First-principles data

Compound & Symmetry & System & Method & Volume [Å³ per atom] & measured \\
\hline
Hf1 N4 Ta1 Ti2 & I4/mmm & - & DFT (PBEsol) & 10.2 & - \\
thortveitite-type Sc$_2$Ge$_2$O$_7$ & - & (100)-plane biaxial strain: +1.5% & rigid-ion Morse (force field) & 12.8 & - \\
Ag2 Al1 F6 Na1 & Fm-3m & - & DFT (PBEsol) & 12.5 & - \\
alpha-AlF$_3$ & R-3c & - & DFT (PBEsol) & 11.0 & volume = 10.90 Å³/atom (diffraction) \\
Nb3In & Pm-3n & +1% biaxial strain in the (110) plane & r²SCAN+SOC & 18.7 & unstrained Nb3In (Pm-3n): volume = 18.64 Å³/atom (diffraction) \\
Ca2 Hf1 P3 Sb1 Zr1 & Pm & - & DFT (PBEsol) & 21.9 & - \\
BiZnAsO & R-3m & - & SevenNet-0 (machine-learned potential) & 19.5 & - \\
Ag1 C2 N3 & Pnma & (001)-plane biaxial strain: +1% & PET-OMat-S+D3(BJ) (machine-learned potential) & 14.8 & unstrained Ag1 C2 N3 (Pnma): volume = 14.53 Å³/atom (diffraction) \\
Si2 V3 W1 & Fmm2 & - & DFT (r2SCAN) & 13.5 & - \\
orthorhombic SnS & Pnma & at 1.5 GPa & vdW-DF3-opt1 & 23.3 & SnS (Pnma) at ambient pressure: volume = 24.31 Å³/atom (diffraction) \\
Pt1 W1 & Pmma & - & hybrid DFT (HSE06) & 15.1 & - \\
In2O3 & R-3 & - & MACE-MPA-0+D3(BJ) (machine-learned potential) & 13.8 & In2O3 (R-3c): volume = 12.61 Å³/atom (diffraction) \\
As1 Ga2 In2 P2 Sb1 & Pm & at 1 GPa & HISS & 24.8 & - \\
Ge1 Lu3 S2 & P-3m1 & - & r²SCAN+D3(BJ)-ATM+SOC & 20.7 & - \\
NiSi2 & Fm-3m & - & DFT (LDA) & 12.8 & volume = 13.17 Å³/atom (diffraction) \\
Cu2 K2 S4 Th1 & C2/m & at 3 GPa & hybrid DFT (HSE06) & 22.0 & - \\
Al4 As7 N1 Sb4 & R3m & - & N12 & 24.9 & - \\
Cu3Au-type Pd$_3$Sn & - & (111)-plane biaxial strain: +1.5% & hybrid DFT (HSE06) & 16.3 & unstrained Pd3Sn (Pm-3m): volume = 15.71 Å³/atom (diffraction) \\
hexagonal Y$_2$O$_3$ & P-3m1 & - & optB88-vdW & 13.6 & Y2O3 (Ia-3): volume = 14.87 Å³/atom (diffraction) \\
Al3 Ir2 Ni1 Ti3 & P-62m & - & r²SCAN+rVV10 & 14.6 & - \\
Co3 Pd1 Si4 & R3 & - & PET-OMAD-S (machine-learned potential) & 11.3 & - \\
Cu2Co2PtNi & P4/mmm & -1% biaxial strain in the (001) plane & DFT (PBEsol) & 11.5 & - \\
Ni2 Pt2 W1 & C2/m & - & hybrid DFT (HSE06) & 13.3 & - \\
Ag1 Cu6 In1 & P-6m2 & - & PET-OMAD-S (machine-learned potential) & 13.2 & - \\
Ga2 Pt3 Sr1 & P6/mmm & - & DFT (PBEsol) & 18.1 & - \\
rutile WO$_2$ & P4$_2$/mnm & - & SG4 & 11.0 & WO2 (P21/c): volume = 11.09 Å³/atom (diffraction) \\
B2 Mo1 & I4$_1$/amd & - & vdW-DF3-opt2 & 8.7 & B2 Mo1 (P6/mmm): volume = 8.14 Å³/atom (diffraction) \\
As4 Cd1 Ga4 S1 & R3m & - & DFT (r2SCAN) & 23.2 & - \\
F2 Mg1 & Pa-3 & at 4 GPa & DFT (PBEsol) & 9.7 & F2 Mg1 (P42/mnm) at ambient pressure: volume = 10.73 Å³/atom (diffraction) \\
Al1 F5 K2 & P4/mmm & - & DFT (r2SCAN) & 16.1 & volume = 16.45 Å³/atom (diffraction) \\
NaAuF6 & R-3 & - & DFT (PBEsol) & 13.8 & - \\
CaInGeH & P3m1 & - & rSCAN & 20.2 & - \\